Calculations on Zr2Fe2Rh2GaAl (space group P-4m2) with r2SCAN yield an unscreened intraband plasma energy of 2.92 eV, a minimum unscreened ħω_p over polarizations of 2.76 eV, a lowest plasmon energy of 15.68 eV, an opaque-surface solar absorptance α_sol of 49 %, a light transmittance τv of a 10 nm layer of 27 % and a hyperbolic bandwidth of 0.00 eV. With r2SCAN, we obtain for CaRhIr (space group Imma) an average Bader volume of Ca of 12.3 Å^3, an average Bader volume of Rh of 19.2 Å^3 and an average Bader volume of Ir of 21.4 Å^3. Calculations on C15H14O5 (space group P21) with r²SCAN+rVV10 yield an electron effective mass for density of states calculations of 7.1 m_e, an effective conduction band density of states (300 K) of 4.8e+20 per cm³, a ΔE to next CB of 0.05 eV, an effective mass (holes) of 35 m_e, an effective hole mass for density of states calculations of 15 m_e and an effective density of states for holes at T = 300 K of 1.5e+21 per cm³. With r2SCAN, we obtain for AgCuO2 (space group I4122) a calculated minimum direct band gap of 0.30 eV. With r2SCAN, we obtain for Zr6RhPt (space group I4/mmm) an EFG tensor eigenvalue Vzz for Rh of -6.06 ×10²¹ V/m² and an EFG asymmetry parameter η at the Rh site of 0.00. With r²SCAN+rVV10 shifted to the HSE06 gap, we obtain for C4H12O10Sr (space group P-1) a refractive index at 589 nm at 35° to the c axis of 1.49, a 589 nm refractive index along an indicatrix axis inclined at 51° to a of 1.57 and an index of refraction at 589 nm for light polarized almost perpendicular to the ac-plane of 1.61. With r2SCAN, we obtain for Hf3CS3 (space group P21/m) a G-modulus of 74.2 GPa, a modulus of elasticity of 178 GPa, a Poisson ratio of 0.20, a mass density of 8.64 g/cm3, an inverse volume compressibility of 97.2 GPa and a universal anisotropy index A^U of 0.24. Calculations on Ce2HTe2F (space group P-6m2) with r²SCAN shifted to the HSE06 gap yield a calculated absorption onset energy minus bandgap of 0.19 eV, an absorption threshold for vertical transitions at α = 10 μm⁻¹ of 2.40 eV, an absorption coefficient at 589 nm from direct transitions of 0.00 per μm and a limiting efficiency of a 0.5-micrometre-thick solar cell based on the direct absorption spectrum of 12.5 %. With r2SCAN, we obtain for YRh4In6 (space group I-42m) a ρλ figure of merit along the worst transport axis of 32.4 ×10⁻¹⁶ Ω m². Calculations on HfTaPt4 (space group C2/m) with r2SCAN yield a L* (CIELAB colour) of 72, a CIELAB a* of 0.00, a CIELAB b* (+ yellow, − blue) of -4 and a CIELAB chroma C* of 4. Calculations on LuNi (space group Pnma) with r2SCAN yield an average Lu Bader charge of 1.43 e and an average Ni Bader charge of -1.43 e. With r²SCAN+rVV10, we obtain for K2TiGeS5 (space group Cmc21) a formation energy of -1.21 eV atom⁻¹. Calculations on Y2PtGe (space group P21/m) with r2SCAN yield an electronic density of states N(EF) with SO coupling of 0.19 per eV per atom. With r²SCAN+rVV10, we obtain for Na5Ce3Se8 (space group R-3m) a formation energy of -1.72 eV atom⁻¹. With r2SCAN, we obtain for EuPu2H8 (space group Immm) an electronic density of states N(EF) with SO coupling of 0.43 per eV per atom. With r2SCAN, we obtain for Cu2Ag8In (space group C2/m) a formation energy of 0.05 eV atom⁻¹. Calculations on Bi2CuMnSe5 (space group Cmc21) with r²SCAN+rVV10 yield an electronic density of states N(EF) with SO coupling of 0.35 per eV per atom. Calculations on Ba3ZnU2O9 (space group P-3m1) with r²SCAN+U yield an electron effective mass in the ab plane of 3.9 m_e and an electron mass parallel to the c-axis of 11 m_e. Calculations on AgCdScBr6 (space group P-31c) with HSE06 yield a calculated minimum direct band gap of 3.60 eV and a calculated band gap with SOC of 3.53 eV. With r2SCAN, we obtain for SrLaNi2Sn4 (space group Amm2) a real relative permittivity (n² − k²) at 633 nm of 2.2 and an imaginary part of the relative permittivity at 633 nm of 15. With r2SCAN, we obtain for Yb4Rh7Sb6 (space group Im-3m) a volume-specific absorption cross-section σ_abs/V of a small sphere in H₂O (400–700 nm) of 18 μm²/μm³ and a volume-specific absorption cross-section σ_abs/V of a small sphere in H₂O (700–1350 nm) of 5.3 μm²/μm³. With r²SCAN+U, we obtain for RbPb2NpI8 (space group P2/m) a Rb 4p orbital occupancy per atom of 6.0, a mean energy of the filled rubidium 4p states measured from the valence band edge of -10.04 eV, a Pb 6s orbital occupancy per atom of 2.0, a mean energy of the filled lead 6s states measured from the valence band edge of -7.23 eV, a Pb 6p orbital occupancy per atom of 1.5 and a Np 6d orbital occupancy per atom of 1.8. Calculations on Mg3CdTe4 (space group P-43m) with HSE06 yield a calculated minimum direct band gap of 2.76 eV, a calculated band gap with SOC of 2.47 eV and a calculated minimum direct band gap with spin-orbit coupling of 2.47 eV. Experiment gives Mg3CdTe4 (alloy, F-43m) a band gap of 2.8 eV (film). With r2SCAN, we obtain for La2Pd3CuSn4 (space group P-4m2) an ε2 at 0.5 eV excluding the intraband (Drude) term of 47, an ε2 at 0.75 eV excluding the intraband (Drude) term of 32, an ε2 at 1 eV excluding the intraband (Drude) term of 20, an ε2 at 1.25 eV excluding the intraband (Drude) term of 16, an ε2 at 1.5 eV excluding the intraband (Drude) term of 14 and an ε2 at 2 eV excluding the intraband (Drude) term of 14. Calculations on C18H12F4MnN2O6 (space group P-1) with r²SCAN+rVV10 yield a magnetization of 0.14 T. Calculations on Y5In6 (space group Immm) with r2SCAN yield an ε2 at 3 eV excluding the intraband (Drude) term of 13 and an ε2 at 5 eV excluding the intraband (Drude) term of 6.2. With r2SCAN, we obtain for ScCu2 (space group I4/mmm) an average Sc Bader charge of 1.52 e and an average Cu Bader charge of -0.76 e. With r²SCAN+rVV10, we obtain for ordered Ga0.5Al0.5Sb (space group I-42d) a Pugh's ratio B/G of 1.70, a longitudinal elastic wave velocity (vl) of 4.55 km/s, a transverse sound velocity of 2.61 km/s, an average speed of sound of 2.90 km/s, a θ_Debye of 282 K and a minimum lattice contribution to the thermal conductivity of 0.58 W/m·K. Calculations on Fr2NaCeF6 (space group Fm-3m) with r²SCAN+U yield a μ_Ce of 0.93 Bohr magnetons. Calculations on Ta3WMo (space group P-1) with r2SCAN yield a K0 of 235 GPa. With r2SCAN, we obtain for BaPd2Ge2 (space group I4/mmm) a Fermi-level density of states of 0.55 per eV per atom. Calculations on Ir5In6 (space group Immm) with r2SCAN yield a hyperbolic bandwidth of 0.00 eV and a mean interband ε″ (800–2500 nm) of 30.